First-principles data

trigonal In5AlSb6 (indium aluminum antimonide) (P3m1, no. 156) by HISS -> volume 33 Å³/atom
Sc4PN3 (Pm-3m) by hybrid DFT (HSE06) -> volume 13 Å³/atom
ZnInAl (P4/nmm) by hybrid DFT (HSE06) -> density of states within about 0.2 eV of the Fermi level 0.307 states/eV per atom, shear modulus (Hill average) 16.46 GPa, Young's modulus (Hill average) 44.48 GPa, elastic constant C11 56.59 GPa, elastic constant C12 36.63 GPa, elastic constant C13 48.41 GPa
tetragonal YInO2S (P4mm, no. 99) by DFT-PBEsol -> lowest optical phonon at the zone centre (negative if imaginary) 124.3 cm⁻¹, mean electronic relative permittivity 5.123, long-wavelength refractive index (mean over directions) 2.263
trigonal LiAlSe2 (lithium aluminum selenide) (P-3m1, no. 164) by DFT-PBEsol -> formation energy -1.0 eV/atom
orthorhombic Cd2ZnTe3 (cadmium zinc telluride) (Cmc2_1, no. 36) by PET-OMat-S (machine-learned potential) -> bulk modulus 37 GPa
Sr4Sc4In3Ga (I4mm) by DFT-PBEsol -> longitudinal speed of sound in a polycrystal 3.763 km/s, transverse speed of sound in a polycrystal 2.065 km/s, elastic Debye temperature 219.9 K
cubic V-Ru-Ga compound VRu2Ga (Fm-3m, no. 225) by DFT (r2SCAN) -> lattice constant a 5.973 Å, density 10.06 g/cm³, mean distance to the nearest neighbour 2.587 Å; vs expt.: a = 5.994 Å (powder X-ray diffraction)
tetragonal PtS (platinum sulfide) (P4_2/mmc, no. 131), under +0.75% shear between [110] and [001] by revPBE0 -> calculated smallest direct gap 2.524 eV; vs expt.: unstrained PtS (P42/mmc): optical gap 1.4 eV (at an unstated temperature, by diffuse reflectance)
orthorhombic PbSe2 (lead selenide) (Pnnm, no. 58) by SG4 -> volume 31 Å³/atom
rhombohedral AuYTe2 (gold yttrium telluride) (R3m, no. 160) by r²SCAN+D3(BJ) (remark: without LO-TO splitting) -> highest zone-center phonon frequency 218 cm-1
ZrNbRuC (P-6m2) by r²SCAN-L -> volume 15 Å³/atom
cubic Na3YO3 (sodium yttrium oxide) (Pm-3m, no. 221) by DFT (r2SCAN) -> mean electron effective mass 0.42 m_e
monoclinic K2SCl6 (C2/m, no. 12) by PET-MAD-S 1.6 (machine-learned potential) -> lowest optical phonon at the zone centre (negative if imaginary) 27.45 cm⁻¹
Rb2TeO2F4 (C2/m) by DFT (r2SCAN) -> mean distance from O to its nearest neighbour 1.802 Å
monoclinic Mg-Au-Al compound MgAuAl4 (C2/m, no. 12) by hybrid DFT (HSE06) -> density of states within about 0.2 eV of the Fermi level 0.284 states/eV per atom